DFT results

Experiment gives Bi2Se3 (trigonal, R-3m) an electron mass of 0.15 m_e (density-of-states). Within DFT-PBEsol, Bi2Se3 (No. 62) is found to have a m_e* of 0.27 m0.
In experiments on unstrained ZrSiO4 (amorphous), the band gap is 6.0 eV. reidite (ZrSiO4) (I41/a) (-1% biaxial strain in the (100) plane) was studied in PBE0@PBE, where its calculated band gap E_g equals 7.16 eV.
HgZnCd2Mg2Te6 (No. 5) (-1% isotropic strain within the (100) plane) was studied in DFT-r2SCAN, where its m_e* equals 0.12 m0.
Within DFT-r2SCAN, InBNSb (Cm) (remark: doubtful) is found to have a DOS within ~0.2 eV of E_F of 0.154 states/eV per atom.
In experiments on CdAg (Pm-3m), the volume is 18.46 Å³/atom (diffraction). CdAg (No. 221) was studied in r2SCAN+D3(BJ), where its atomic volume equals 18.3 Å³ per atom.
Within DFT-PBEsol, CdBe3O4 (No. 6) (ε_biax = +3% in the (001) plane, all other strains zero) is found to have an average nearest-neighbor distance of 1.687 Å, a shortest Cd–neighbor distance in the first coordination shell of 2.180 Å and a longest Cd–neighbour distance in the first coordination sphere of 2.213 Å.
Within DFT-r2SCAN, ThSbSe (P4/nmm) is found to have a lattice parameter a of 4.289 Å, a unit-cell parameter c of 8.789 Å, a ρ_calc of 8.890 g/cm^3 and an average nearest-neighbor distance of 3.038 Å.
Zr2Nb3N5 (R-3m) (at 4.5 GPa) was studied in DFT-PBE, where its atomic volume equals 11.1 Å³ per atom.